First-principles data

PBEsol run on Au2PdSn3 (R-3c, rhombohedral) (remark: without LO-TO splitting) finished: top optical phonon = 181 cm⁻¹
PET-OMat-S (machine-learned potential) run on SnCo3O4 (P3m1, trigonal) (remark: without LO-TO splitting) finished: top optical phonon = 516 cm⁻¹
r²SCAN+D3(BJ) run on MoReSe3Te (P3m1), at 6 GPa finished: density of states within about 0.2 eV of the Fermi level = 0.379 states/eV per atom, spin polarisation near the Fermi level = 59.65 %, largest spin moment on one atom = 0.837 μB
AM05 run on InVC2 (R3m) (remark: doubtful: it includes the strain energy of another functional's geometry) finished: energy of formation = 0.69 eV per atom
r²SCAN+rVV10 run on α-lead(II) oxide (P4/nmm, tetragonal) finished: volume = 19.7 Å³ per atom [measured: volume = 19.64 Å³/atom (diffraction)]
PBEsol run on InAl5As6 (P3m1, trigonal) finished: volume = 23.7 Å³ per atom
SevenNet-l3i5+D3(BJ) (machine-learned potential) run on In2SeS (R3m, rhombohedral) finished: energy of formation = -0.54 eV per atom
PET-OMat-S (machine-learned potential) run on Ta2WRu (P4/mmm, tetragonal), uniaxial ε_[110] = +3%, ε_⊥ = 0 finished: lowest optical phonon at the zone centre (negative if imaginary) = 91.62 cm⁻¹
r2SCAN run on NbSiC2 (P63mc, hexagonal), pressurized to 5 GPa finished: volume = 12.0 Å³ per atom
r2SCAN run on Ni3CoAl6 (P3m1, trigonal) finished: calculated band gap = 0.00 eV
PBE+U run on LiYMn2F8 (I422, tetragonal) finished: energy of formation = -3.46 eV per atom
LDA run on Sn8SiC (Imm2, orthorhombic) finished: calculated band gap = 0.00 eV
r²SCAN+D3(BJ) run on AlBNAs (P-6m2, hexagonal) (remark: doubtful) finished: lowest optical phonon at the zone centre (negative if imaginary) = -38.90 cm⁻¹
PBEsol run on WMoO6 (Amm2, orthorhombic), (001) in-plane biaxial strain of +1% finished: volume = 14.1 Å³ per atom
PBEsol run on Na2CaSiO4 (sodium calcium orthosilicate) (I-42m, tetragonal) finished: volume = 12.6 Å³ per atom [measured: Na2CaSiO4 (P213): volume = 13.08 Å³/atom (diffraction)]
r2SCAN run on Y2InGaO6 (P-6m2), +2% uniaxial strain along [1-100] finished: hole mass (harmonic mean over directions) = 1.202 m_e, energy relative to the unstrained cell = 2.465 meV/atom, uniaxial stress, positive in tension = 3.163 GPa
r2SCAN run on cubic cadmium selenide (F-43m, cubic) finished: volume = 28.7 Å³ per atom [measured: CdSe (P63mc): volume = 28.05 Å³/atom (diffraction)]
r2SCAN run on Nb4AlN5 (C2/m, monoclinic) finished: volume = 10.3 Å³ per atom
PBEsol run on TaW2N3 (P-6m2) finished: energy of formation = -0.63 eV per atom
LDA run on TaRuN2 (P3m1, trigonal), fixed TaNbN2 cell finished: density of states within about 0.2 eV of the Fermi level = 0.608 states/eV per atom, mean Fermi velocity = 3.085 10⁵ m/s
HSE06 run on InGaN2 (P-6m2, hexagonal) finished: calculated band gap = 1.01 eV [measured: In0.5Ga0.5N (alloy, wurtzite, P63mc): band gap = 1.75 eV (film, 295 K, optical absorption)]
PBE run on TaNbC2 (P-6, hexagonal), +1.5% [0001] uniaxial strain finished: volume = 12.2 Å³ per atom
PBE run on rock-salt lanthanum bismuthide (remark: without LO-TO splitting) finished: top optical phonon = 106 cm⁻¹
r²SCAN+rVV10 run on Si5C4Ge (R3m, rhombohedral) (remark: doubtful: the cells may differ in a second way, such as a distortion that only some of them made, so their differences needn't come from the stated change) finished: density of states within about 0.2 eV of the Fermi level = 0.157 states/eV per atom
HSE06@PBE run on Pb3ZnO4 (Cm, monoclinic), fixed Sn3ZnO4 cell finished: calculated smallest direct gap = 1.673 eV
PBE+U run on Li4VF8 (P2) finished: energy of formation = -3.13 eV per atom
PBE run on HfWN2 (Imm2, orthorhombic) finished: density = 14.69 g/cm³, mean distance to the nearest neighbour = 2.214 Å, lattice constant a = 2.963 Å, lattice constant b = 11.73 Å, lattice constant c = 5.079 Å, mean distance from the W site to its 6 nearest neighbours = 2.230 Å
PBE run on NiZrF6 (Fm-3m) finished: density = 3.331 g/cm³, mean distance to the nearest neighbour = 2.014 Å, lattice constant a = 8.073 Å, mean distance from the Ni site to its 6 nearest neighbours = 2.012 Å
PBE+D3(BJ) run on Pt4SSe3Te4 (P3m1), +1% uniaxial strain along [0001] finished: density of states within about 0.4 eV of the Fermi level = 0.352 states/eV per atom
LDA run on Cs2PbZnBr6 (Pmm2, orthorhombic) finished: energy of formation = -1.50 eV per atom
PBEsol run on Hf3ZrO8 (Pmm2), +0.75% biaxial strain in the (100) plane finished: lattice constant a = 3.540 Å, lattice constant b = 7.174 Å, lattice constant c = 5.181 Å, density = 9.524 g/cm³, mean distance to the nearest neighbour = 2.058 Å, shortest distance from Zr to its first shell of neighbours = 2.064 Å
LDA run on WSSe (P-6m2, hexagonal), (0001) plane strained biaxially by +2%, remaining dimensions unchanged finished: mean electron mass = 0.42 electron masses